Computed values

Q: What does PBEsol give for Cu2ZnSiSe2Te2 (C2)?
A: The transverse wave speed c_T in a polycrystalline solid is 2.218 km/s and the Debye characteristic temperature from elastic data is 258.7 K.

Measurements on SrAgAs (P63/mmc) find a Debye temperature of 220 K (single crystal, calorimetric, low-temperature Cp/T fit with T^3 and T^5 terms).
Q: What does PBEsol give for SrAgAs (I41md)?
A: The transverse wave speed c_T in a polycrystalline solid is 2.083 km/s and the Debye characteristic temperature from elastic data is 238.1 K.